Calculated properties

Li2AgF4 (space group P21/c) | r²SCAN | formation energy from the elements -2.3 eV atom⁻¹
Sr8Cr7O32Se (space group P1) | r²SCAN | formation energy from the elements -2.5 eV atom⁻¹
orthorhombic CaZrO3 (space group Pnma) | r²SCAN | formation energy from the elements -3.6 eV atom⁻¹ [expt.: formation enthalpy -1776 kJ/mol (powder, 298.15 K, hydrofluoric acid solution calorimetry)]
Tc2Nb2C3 (space group C2/m) | r²SCAN | formation energy from the elements -0.3 eV atom⁻¹
AlZn2CaSi (space group I4mm) | r²SCAN | formation energy from the elements -0.3 eV atom⁻¹
Dy2O2(CO3) (space group Cmcm) | r²SCAN | formation energy from the elements -3.1 eV atom⁻¹
Co21Mn2B6 (space group Fm-3m) | r²SCAN | formation energy from the elements -0.1 eV atom⁻¹
Ni7Ge3 (space group C2/m) | r²SCAN | formation energy from the elements -0.2 eV atom⁻¹
Cu3InBi2 (space group Cmcm) | r2SCAN+rVV10 | formation energy from the elements 0.1 eV atom⁻¹
ZnSr2O3 (space group C2/c) | HSE | formation energy from the elements -2.3 eV atom⁻¹
Mg4TiN4 (space group Cmcm) | r2SCAN+rVV10 | formation energy from the elements -1.1 eV atom⁻¹
tetragonal PdS | r2SCAN+rVV10 | formation energy from the elements -0.5 eV atom⁻¹ [expt.: formation enthalpy -75 kJ/mol]